[r2SCAN] Mn5Rh3 in Cmmm: average volume per atom = 14.0 Å³/atom
[r2SCAN] Ag5La in P6/mmm, No. 191: average volume per atom = 21.6 Å³/atom
[r2SCAN] PaBiSrO2 in I4mm, No. 107: average volume per atom = 21.1 Å³/atom
[r2SCAN+U+rVV10] TiTlNa2Br6 in P1, No. 1: average volume per atom = 30.3 Å³/atom
[r2SCAN] GaPtU in P-62m, No. 189: average volume per atom = 19.9 Å³/atom
[r2SCAN] Y2MgPdO6 in P21/c: average volume per atom = 11.4 Å³/atom
[r2SCAN+rVV10] Na2LiInI6 in R3: average volume per atom = 35.6 Å³/atom
[r2SCAN+rVV10] Cs2ScI5 in I4mm: average volume per atom = 49.0 Å³/atom
[r2SCAN] Al3Zn5Sr2 in P-4m2, No. 115: average volume per atom = 20.7 Å³/atom
[r2SCAN] ZnRh2La2 in Immm, No. 71: average volume per atom = 21.9 Å³/atom
[r2SCAN+U] CdNiTe2O6 in P1, No. 1: average volume per atom = 13.8 Å³/atom
[r2SCAN] AlFe3V2 in P4/mmm, No. 123: average volume per atom = 11.8 Å³/atom
[r2SCAN] CoNaK2H6 in Fm-3m, No. 225: average volume per atom = 12.0 Å³/atom
[r2SCAN] NiTc3P4 in Pm, No. 6: average volume per atom = 13.2 Å³/atom
[r2SCAN+rVV10] C7H8BNO2 in P2_12_12_1, No. 19: average volume per atom = 8.8 Å³/atom
[r2SCAN] Ti2Rh3Zn in P4/mmm: average volume per atom = 14.3 Å³/atom
[r2SCAN+rVV10] ThSc2Rb3Te6 in C2/m, No. 12: average volume per atom = 35.1 Å³/atom
[r2SCAN] SrIn2SnO6 in R-3: average volume per atom = 15.6 Å³/atom
[r2SCAN+rVV10] MoKRbSe4 in P2_1/m, No. 11: average volume per atom = 31.6 Å³/atom
[r2SCAN] YSc2Al in Immm: average volume per atom = 24.3 Å³/atom
[r2SCAN] URb2F8 in Imm2, No. 44: average volume per atom = 17.9 Å³/atom
[r2SCAN] Pt8Fe2Ta in C2/m, No. 12: average volume per atom = 15.0 Å³/atom
[r2SCAN+rVV10] Bi4Mg2CaSr in I4mm, No. 107: average volume per atom = 30.4 Å³/atom
[r2SCAN] Y2NiZnC in P4/mmm: average volume per atom = 18.1 Å³/atom
[r2SCAN] Zn2Sr in P6_3/mmc, No. 194: average volume per atom = 22.2 Å³/atom [experiment: Zn2Sr (Imma): volume = 24.28 Å³/atom (diffraction)]
[r2SCAN] Rh2AsO6 in P4_2/mnm, No. 136: average volume per atom = 10.0 Å³/atom
[r2SCAN+rVV10] TlAgCd2Cl8 in P2/m: average volume per atom = 24.8 Å³/atom
[r2SCAN] GdAuOS in P2221: average volume per atom = 21.9 Å³/atom
[r2SCAN] Sn2AlLa2 in C2/m, No. 12: average volume per atom = 29.4 Å³/atom
[r2SCAN] Zn3MgSr3 in Cmcm, No. 63: average volume per atom = 29.6 Å³/atom
[r2SCAN] Sc3Co3Zn8 in Immm: average volume per atom = 15.2 Å³/atom
[r2SCAN] CrMo2V2 in Cmcm, No. 63: average volume per atom = 14.0 Å³/atom